DFT results

According to Boltzmann equation in PET-OMAD, on a structure that the potential relaxed and DFT didn't, HfNF in P2_1/c (temperature: 300) has a ratio of coherences' conductivity κC to total lattice thermal conductivity at 300 K (Boltzmann equation, machine-learned force field) of 6.42 %, a 4ph share of the total scattering rate of heat-carrying phonons at 300 K (phonon BTE with an ML potential) of 7.6 %, a mean free path above which phonons carry half of the heat at 300 K (Boltzmann transport, machine-learned potential) of 8.3 nm, a κ_lat (a axis, 300 K, MLIP-BTE) of 3.65 W/m·K, a κ_lat along the b axis at 300 K from the phonon Boltzmann equation with a machine-learned potential of 6.57 W/m·K and a MLIP-based BTE lattice thermal conductivity along c at 300 K of 8.01 W/m·K.

According to Boltzmann equation in PET-MAD, on a structure that the potential relaxed and DFT didn't, AgGaSe2 in I-42d (temperature: 300, grain: 20) has a ratio of coherences' conductivity κC to total lattice thermal conductivity at 300 K (Boltzmann equation, machine-learned force field) of 13.04 %, a 4ph share of the total scattering rate of heat-carrying phonons at 300 K (phonon BTE with an ML potential) of 27.9 %, a mean free path above which phonons carry half of the heat at 300 K (Boltzmann transport, machine-learned potential) of 10.0 nm, a κ_lat (a axis, 300 K, MLIP-BTE) of 0.95 W/m·K, a κ_lat along the b axis at 300 K from the phonon Boltzmann equation with a machine-learned potential of 0.95 W/m·K and a MLIP-based BTE lattice thermal conductivity along c at 300 K of 0.83 W/m·K. Experimentally, it has a thermal conductivity of 1.1 W/(m K) (single crystal, in the basal plane) and a thermal conductivity of 1 W/(m K) (single crystal, along c).

According to Boltzmann equation in PET-MAD, on a structure that the potential relaxed and DFT didn't, NaPN2 in I-42d (temperature: 300) has a ratio of coherences' conductivity κC to total lattice thermal conductivity at 300 K (Boltzmann equation, machine-learned force field) of 2.59 %, a 4ph share of the total scattering rate of heat-carrying phonons at 300 K (phonon BTE with an ML potential) of 9.0 %, a mean free path above which phonons carry half of the heat at 300 K (Boltzmann transport, machine-learned potential) of 49.5 nm, a κ_lat (a axis, 300 K, MLIP-BTE) of 16.39 W/m·K, a κ_lat along the b axis at 300 K from the phonon Boltzmann equation with a machine-learned potential of 16.39 W/m·K and a MLIP-based BTE lattice thermal conductivity along c at 300 K of 11.30 W/m·K.

At the Boltzmann equation in PET-MAD, on a structure that the potential relaxed and DFT didn't level, ZnSnAsP in I2_12_12_1 (temperature: 300) shows a ratio of coherences' conductivity κC to total lattice thermal conductivity at 300 K (Boltzmann equation, machine-learned force field) of 0.00 %, a 4ph share of the total scattering rate of heat-carrying phonons at 300 K (phonon BTE with an ML potential) of 11.0 %, a mean free path above which phonons carry half of the heat at 300 K (Boltzmann transport, machine-learned potential) of 520.9 nm, a κ_lat (a axis, 300 K, MLIP-BTE) of 22.15 W/m·K, a κ_lat along the b axis at 300 K from the phonon Boltzmann equation with a machine-learned potential of 22.66 W/m·K and a MLIP-based BTE lattice thermal conductivity along c at 300 K of 20.63 W/m·K. As measured, ZnSnAsP (alloy, I-42d) has a thermal conductivity of 2.3 W/(m K) (300 K, flash thermal diffusivity).

According to Boltzmann equation in PET-OMat, on a structure that the potential relaxed and DFT didn't, CsAgThS3 in Cmcm (temperature: 300) has a ratio of coherences' conductivity κC to total lattice thermal conductivity at 300 K (Boltzmann equation, machine-learned force field) of 7.02 %, a 4ph share of the total scattering rate of heat-carrying phonons at 300 K (phonon BTE with an ML potential) of 19.8 %, a mean free path above which phonons carry half of the heat at 300 K (Boltzmann transport, machine-learned potential) of 9.8 nm, a κ_lat (a axis, 300 K, MLIP-BTE) of 2.23 W/m·K, a κ_lat along the b axis at 300 K from the phonon Boltzmann equation with a machine-learned potential of 0.38 W/m·K and a MLIP-based BTE lattice thermal conductivity along c at 300 K of 1.41 W/m·K.

At the Boltzmann equation in PET-MAD, on a structure that the potential relaxed and DFT didn't level, ordered Cd0.25Zn0.75S in I-42m (temperature: 300) shows a ratio of coherences' conductivity κC to total lattice thermal conductivity at 300 K (Boltzmann equation, machine-learned force field) of 1.10 %, a 4ph share of the total scattering rate of heat-carrying phonons at 300 K (phonon BTE with an ML potential) of 18.0 %, a mean free path above which phonons carry half of the heat at 300 K (Boltzmann transport, machine-learned potential) of 190.2 nm, a κ_lat (a axis, 300 K, MLIP-BTE) of 12.72 W/m·K, a κ_lat along the b axis at 300 K from the phonon Boltzmann equation with a machine-learned potential of 12.72 W/m·K and a MLIP-based BTE lattice thermal conductivity along c at 300 K of 10.97 W/m·K.

At the Boltzmann equation in PET-MAD, on a structure that the potential relaxed and DFT didn't level, ZnGa2O4 in Fd-3m (temperature: 300) shows a ratio of coherences' conductivity κC to total lattice thermal conductivity at 300 K (Boltzmann equation, machine-learned force field) of 3.67 %, a 4ph share of the total scattering rate of heat-carrying phonons at 300 K (phonon BTE with an ML potential) of 3.7 %, a mean free path above which phonons carry half of the heat at 300 K (Boltzmann transport, machine-learned potential) of 112.5 nm, a κ_lat (a axis, 300 K, MLIP-BTE) of 21.18 W/m·K, a κ_lat along the b axis at 300 K from the phonon Boltzmann equation with a machine-learned potential of 21.18 W/m·K and a MLIP-based BTE lattice thermal conductivity along c at 300 K of 21.18 W/m·K. In experiments on it, the thermal conductivity is 22.13 W/(m K) (spinel, single crystal, 298 K).

At the Boltzmann equation in PET-MAD, on a structure that the potential relaxed and DFT didn't level, In4GeS4 in Pa-3 (temperature: 300) shows a ratio of coherences' conductivity κC to total lattice thermal conductivity at 300 K (Boltzmann equation, machine-learned force field) of 4.97 %, a 4ph share of the total scattering rate of heat-carrying phonons at 300 K (phonon BTE with an ML potential) of 4.3 %, a mean free path above which phonons carry half of the heat at 300 K (Boltzmann transport, machine-learned potential) of 236.4 nm, a κ_lat (a axis, 300 K, MLIP-BTE) of 3.90 W/m·K, a κ_lat along the b axis at 300 K from the phonon Boltzmann equation with a machine-learned potential of 3.90 W/m·K and a MLIP-based BTE lattice thermal conductivity along c at 300 K of 3.90 W/m·K.

At the Boltzmann equation in PET-OMat, on a structure that the potential relaxed and DFT didn't level, Cr2Si4O11 in P-1 (temperature: 300) shows a ratio of coherences' conductivity κC to total lattice thermal conductivity at 300 K (Boltzmann equation, machine-learned force field) of 21.00 %, a 4ph share of the total scattering rate of heat-carrying phonons at 300 K (phonon BTE with an ML potential) of 12.0 %, a mean free path above which phonons carry half of the heat at 300 K (Boltzmann transport, machine-learned potential) of 13.6 nm, a κ_lat (a axis, 300 K, MLIP-BTE) of 3.11 W/m·K, a κ_lat along the b axis at 300 K from the phonon Boltzmann equation with a machine-learned potential of 2.57 W/m·K and a MLIP-based BTE lattice thermal conductivity along c at 300 K of 2.37 W/m·K.

At the Boltzmann equation in PET-MAD, on a structure that the potential relaxed and DFT didn't level, Cd2Ge2AsP3 in C2 (temperature: 300) shows a ratio of coherences' conductivity κC to total lattice thermal conductivity at 300 K (Boltzmann equation, machine-learned force field) of 0.51 %, a 4ph share of the total scattering rate of heat-carrying phonons at 300 K (phonon BTE with an ML potential) of 9.5 %, a mean free path above which phonons carry half of the heat at 300 K (Boltzmann transport, machine-learned potential) of 263.3 nm, a κ_lat (a axis, 300 K, MLIP-BTE) of 10.08 W/m·K, a κ_lat along the b axis at 300 K from the phonon Boltzmann equation with a machine-learned potential of 9.87 W/m·K and a MLIP-based BTE lattice thermal conductivity along c at 300 K of 10.52 W/m·K.

According to Boltzmann equation in PET-MAD, on a structure that the potential relaxed and DFT didn't, SrSiO3 in C2/c (temperature: 300) has a ratio of coherences' conductivity κC to total lattice thermal conductivity at 300 K (Boltzmann equation, machine-learned force field) of 13.21 %, a 4ph share of the total scattering rate of heat-carrying phonons at 300 K (phonon BTE with an ML potential) of 7.1 %, a mean free path above which phonons carry half of the heat at 300 K (Boltzmann transport, machine-learned potential) of 20.3 nm, a κ_lat (a axis, 300 K, MLIP-BTE) of 2.42 W/m·K, a κ_lat along the b axis at 300 K from the phonon Boltzmann equation with a machine-learned potential of 2.39 W/m·K and a MLIP-based BTE lattice thermal conductivity along c at 300 K of 2.72 W/m·K.

At the Boltzmann equation in PET-MAD, on a structure that the potential relaxed and DFT didn't level, CdGeAs2 in I-42d (temperature: 300) shows a ratio of coherences' conductivity κC to total lattice thermal conductivity at 300 K (Boltzmann equation, machine-learned force field) of 2.00 %, a 4ph share of the total scattering rate of heat-carrying phonons at 300 K (phonon BTE with an ML potential) of 11.0 %, a mean free path above which phonons carry half of the heat at 300 K (Boltzmann transport, machine-learned potential) of 267.5 nm, a κ_lat (a axis, 300 K, MLIP-BTE) of 8.24 W/m·K, a κ_lat along the b axis at 300 K from the phonon Boltzmann equation with a machine-learned potential of 8.24 W/m·K and a MLIP-based BTE lattice thermal conductivity along c at 300 K of 8.45 W/m·K. When it is measured, the thermal conductivity is 4.18 W/(m K) (single crystal, in the basal plane) and the thermal conductivity is 4.18 W/(m K).

At the Boltzmann equation in PET-MAD, on a structure that the potential relaxed and DFT didn't level, ZnSnF6 in R-3 (temperature: 300) shows a ratio of coherences' conductivity κC to total lattice thermal conductivity at 300 K (Boltzmann equation, machine-learned force field) of 7.41 %, a 4ph share of the total scattering rate of heat-carrying phonons at 300 K (phonon BTE with an ML potential) of 12.4 %, a mean free path above which phonons carry half of the heat at 300 K (Boltzmann transport, machine-learned potential) of 14.1 nm, a κ_lat (a axis, 300 K, MLIP-BTE) of 4.31 W/m·K, a κ_lat along the b axis at 300 K from the phonon Boltzmann equation with a machine-learned potential of 4.31 W/m·K and a MLIP-based BTE lattice thermal conductivity along c at 300 K of 6.00 W/m·K.

According to Boltzmann equation in PET-MAD, on a structure that the potential relaxed and DFT didn't, olivine-type Ca2GeO4 (temperature: 300) has a ratio of coherences' conductivity κC to total lattice thermal conductivity at 300 K (Boltzmann equation, machine-learned force field) of 5.08 %, a 4ph share of the total scattering rate of heat-carrying phonons at 300 K (phonon BTE with an ML potential) of 3.6 %, a mean free path above which phonons carry half of the heat at 300 K (Boltzmann transport, machine-learned potential) of 42.3 nm, a κ_lat (a axis, 300 K, MLIP-BTE) of 4.80 W/m·K, a κ_lat along the b axis at 300 K from the phonon Boltzmann equation with a machine-learned potential of 7.28 W/m·K and a MLIP-based BTE lattice thermal conductivity along c at 300 K of 8.08 W/m·K. As measured, Ca2GeO4 (cunyite, Pnma) has a thermal conductivity of 0.03 W/(cm K) (298 K, Cr4+-doped laser crystal).

According to Boltzmann equation in PET-MAD, on a structure that the potential relaxed and DFT didn't, Lu4Hf3O12 in P-1 (temperature: 300) has a ratio of coherences' conductivity κC to total lattice thermal conductivity at 300 K (Boltzmann equation, machine-learned force field) of 17.38 %, a 4ph share of the total scattering rate of heat-carrying phonons at 300 K (phonon BTE with an ML potential) of 5.7 %, a mean free path above which phonons carry half of the heat at 300 K (Boltzmann transport, machine-learned potential) of 40.7 nm, a κ_lat (a axis, 300 K, MLIP-BTE) of 3.74 W/m·K, a κ_lat along the b axis at 300 K from the phonon Boltzmann equation with a machine-learned potential of 3.49 W/m·K and a MLIP-based BTE lattice thermal conductivity along c at 300 K of 3.30 W/m·K.

At the Boltzmann equation in PET-OMat, on a structure that the potential relaxed and DFT didn't level, FeSi in P2_13 (temperature: 300) shows a ratio of coherences' conductivity κC to total lattice thermal conductivity at 300 K (Boltzmann equation, machine-learned force field) of 0.90 %, a 4ph share of the total scattering rate of heat-carrying phonons at 300 K (phonon BTE with an ML potential) of 3.3 %, a mean free path above which phonons carry half of the heat at 300 K (Boltzmann transport, machine-learned potential) of 34.9 nm, a κ_lat (a axis, 300 K, MLIP-BTE) of 17.36 W/m·K, a κ_lat along the b axis at 300 K from the phonon Boltzmann equation with a machine-learned potential of 17.36 W/m·K and a MLIP-based BTE lattice thermal conductivity along c at 300 K of 17.36 W/m·K. As measured, it has a thermal conductivity of 10.1 W/(m K) (293 K).